DFT results

formula & space group & system & theory & volume [Å^3/atom] & experiment \\
\hline
monoclinic scandium oxyfluoride & - & - & r2SCAN+SOC & 11.4 & volume 11.46 Å³/atom (diffraction) \\
Na₂TlInI₄ & P2/m, No. 10 & - & DFT-r2SCAN & 38.5 & - \\
SrLaI₅ & C2/c, No. 15 & - & AM05 & 38.5 & - \\
Ti₃Sn & Pm3̄m, No. 221 & +0.5% [111] uniaxial strain & DFT-PBEsol & 17.4 & - \\
CdHgZn₆Te₈ & P3m1, No. 156 & - & DFT-PBEsol & 29.4 & - \\
LiScRhAs & F-43m & - & DFT-r2SCAN & 14.7 & - \\
Ba₃Sc₄O₉ & R3̄, No. 148 & - & MACE-MPA-0 (machine-learned potential) & 14.9 & - \\
CaRhCu₄ & F4̄3m, No. 216 & - & DFT-PBEsol & 13.8 & - \\
InAlGa2PSb3 & Cm & - & PET-OMat-S (machine-learned potential) & 29.1 & - \\
MnP-type tungsten phosphide & - & ε_biax = +1.5% in the (001) plane & DFT-r2SCAN & 14.8 & unstrained WP (Pnma): volume 14.39 Å³/atom (diffraction) \\
Nb2Ru4Mo3 & P-3m1 & - & PET-OMAD-S (machine-learned potential) & 15.1 & - \\
Mo₂CGe & R3m, No. 160 & - & DFT-r2SCAN & 13.2 & - \\
VWRhPd & Pmmm & - & DFT-HSE06 & 14.0 & - \\
CsNaTe & P6̄m2, No. 187 & - & r2SCAN+D3(BJ) & 42.2 & - \\
Mg2Cd2Zn2Te5Se & C2 & - & DFT-HSE06 & 31.4 & - \\
Zr₂Fe₂Al & C2/m, No. 12 & - & OFR2 & 15.8 & - \\